First-principles data

Task: estimate the PET-MAD-S 1.6+D3(BJ) (machine-learned potential) result for Sc4Ga3AlN8 (Cm).
Answer: K0 239 GPa

Task: estimate the DFT (r2SCAN) result for Ca substituting for Na in NaLaTi2O6 (I-42m) (1 in 4).
Answer: unit-cell edge length a 5.439 angstrom, unit-cell parameter c 7.832 angstrom, avg. dopant–NN distance (12 neighbors) 2.699 angstrom and relative variation of the volume per atom 0.501 %

Task: estimate the DFT-PBEsol result for a neutral Ti vacancy in TiVC2 (P4/mmm) (32-atom cell).
Answer: average displacement of first-nearest-neighbor atoms away from the defect site 0.007 angstrom and largest displacement magnitude among host-lattice atoms 0.037 angstrom

Task: estimate the DFT (r2SCAN) result for the (010) surface of Ga3PAs2 (Imm2) (6.0 Å film).
Answer: computed min. direct gap 1.129 eV

Task: estimate the DFT-PBE result for the (11-20) surface of Mo2C (P-3m1) (6.1 Å film).
Answer: average nearest-neighbour interatomic distance 2.059 angstrom, film thickness (nucleus to nucleus) 4.768 angstrom and shortest interatomic contact 2.016 angstrom

Q: What does rVV10 give for Pd?
A: The DOS near EF (about ±0.2 eV) is 2.114 states/eV per atom and the ⟨vF⟩ is 2.920 10⁵ m/s.

Task: estimate the WC result for the point defect Ga_Si (site 2 of 4) in TiPt3Si4 (Pm) (1 in 16) (remark: doubtful: it includes the strain energy of another functional's geometry).
Answer: substitution energy 0.1 eV

Q: What does Stillinger-Weber (force field) give for Cd3ZnTe2S2 (Cmm2)?
A: The cell volume per atom is 28 A^3/atom.

Task: estimate the PET-OMat-S (machine-learned potential) result for the (010) surface of In3Sn (Cm) (8.3 Å film).
Answer: E_surf 0.2 J m-2

Task: estimate the WC result for a (100)-oriented film of W3Mo2 (about 13 Å thick ({211} on the underlying cubic axes)).
Answer: DOS near EF (about ±0.2 eV) 0.765 states/eV per atom

Task: estimate the PBEsol+D3(BJ) result for an atomically thin sheet of MgZnBrCl3.
Answer: CBM depth below vacuum 3.1 eV

Task: estimate the DFT (r2SCAN) result for the neutral point defect Vac_Sb (next to 1 Al and 3 In) in InAlSb2 (R3m) (28-atom cell, from the pure elements) (remark: doubtful: it includes the strain energy of another functional's geometry).
Answer: ΔEf 2.3 eV

Task: estimate the hybrid DFT (HSE06) result for alpha-GeSe.
Answer: computed bandgap 1.1 eV
Experiment gives GeSe (Pnma) a band gap of 1.1 eV (orthorhombic, indirect).

Task: estimate the DFT-PBEsol result for KInTe2 (I4/mcm).
Answer: cell volume per atom 33 A^3/atom
Measurements on it find a volume of 33.78 Å³/atom (296 K, diffraction).

Task: estimate the PBE0@PBE result for the neutral point defect Vac_S (next to 3 W) in WMoS4 (P-6m2) (24-atom cell).
Answer: computed largest spacing between adjacent energy levels near the Fermi level 1.537 eV and computed ε(lowest unoccupied) − ε(highest occupied) 1.537 eV
In experiments on undoped WMoS4 (alloy, P63/mmc), the band gap is 1.4 eV (photoluminescence at ambient conditions).

Task: estimate the LAK result for the (100) surface of HgGeSe2 (Pmn2_1) (9.8 Å film) (remark: doubtful: it includes the strain energy of another functional's geometry).
Answer: E_surf 0.3 J m-2

Task: estimate the DFT-PBE result for Sn2Si3Ge5 (Imm2).
Answer: E_form 0.1 eV per atom

Q: What does DFT-PBE give for the (010) surface of Ba2BiTaO6 (C2/m) (9.1 Å film)?
A: The average nearest-neighbour interatomic distance is 2.149 angstrom, the film thickness (nucleus to nucleus) is 8.530 angstrom and the shortest interatomic contact is 1.874 angstrom.

Q: What does WC give for the (100) surface of TaNbN2 (Imm2) (4.4 Å film) (remark: doubtful: it includes the strain energy of another functional's geometry)?
A: The E_surf is 3.5 J m-2.

Task: estimate the WC result for the (001) surface of HfZr2N3 (I4/mmm) (13.7 Å film).
Answer: DOS near EF (about ±0.2 eV) 0.328 states/eV per atom

Task: estimate the DFT-PBEsol result for Te substituting for Sb (site 2 of 6) in GaAl5Sb6 (Cm) (5.56% Te).
Answer: unit-cell edge length a 19.04 angstrom, lattice parameter b 4.352 angstrom, unit-cell parameter c 8.763 angstrom, avg. dopant–NN distance (4 neighbors) 2.759 angstrom and relative variation of the volume per atom 0.659 %

Task: estimate the MACE-MPA-0 (machine-learned potential) result for the point defect Ti_Hf in HfNbSnS6 (P3m1) (1 in 4) (remark: doubtful: it includes the strain energy of another functional's geometry).
Answer: substitution energy 0.9 eV

Task: estimate the vdW-DF result for an atomically thin sheet of SnPtS4 (C2/m) (2 layers).
Answer: valence band maximum below the vacuum level 6.4 eV

Q: What does PBE+D4 give for the (11-20) surface of GaAlN2 (R3m) (6.3 Å film)?
A: The computed bandgap is 2.1 eV.